Calculations on MnAl2O4 spinel (Fd-3m) with HSEsol yield a lattice constant a of 8.138 Å. In the lab, it shows a = 8.28 Å (spinel). With G0W0 from HSE06, we obtain for wurtzite beryllium monoxide (on the r2SCAN structure) a calculated Eg of 11.55 eV. As measured, it has a band gap of 10.63 eV (wurtzite, 77 K, direct). Calculations on α-sodium aluminum hexafluoride with vdW-DF3-opt2 yield a lattice constant a of 5.391 Å, a lattice parameter b of 5.616 Å, a length of lattice vector c of 9.424 Å and a beta of 124.57 °. In experiments on it, a = 5.414 Å (monoclinic alpha phase, 295 K, P21/n setting, diffraction, on the paper's own axes). With rev-vdW-DF2, we obtain for trigonal Bi2Cs3I6Cl3 (P-3m1) a lattice constant a of 8.244 Å and a length of lattice vector c of 9.973 Å. Measurements on it find a = 8.244, c = 10.034 Å (trigonal layered <111> halide perovskite, 300 K, synchrotron powder XRD refinement). Calculations on brunogeierite (iron(II) orthogermanate) with revTPSS yield an average volume per atom of 10.6 Å³/atom. In experiments on it, the volume is 10.63 Å³/atom (diffraction). Calculations on cubic copper (Cu) (Fm-3m) with vdW-DF-cx yield an elastic constant C33 of 199 GPa, an elastic constant C44 of 88.9 GPa and an elastic constant C66 of 88.9 GPa. Measurements on Cu (Fm-3m) find a C44 of 75.4 GPa (single crystal, 298 K, adiabatic) and a C66 of 75.2 GPa (single crystal). Calculations on TiCl4 (P21/c) with RPBE (remark: it relaxed far from the starting structure) yield an E_f of -1.67 eV/atom. With r2SCAN+rVV10, we obtain for NiSO4·H2O (C2/c) a G (polycrystalline average) of 30.4 GPa, a polycrystalline Young's modulus E of 80.3 GPa, an orientation-averaged Poisson's ratio of 0.319, an elastic constant C11 of 179 GPa, an elastic constant C12 of 75.5 GPa and an elastic constant C13 of 45.2 GPa.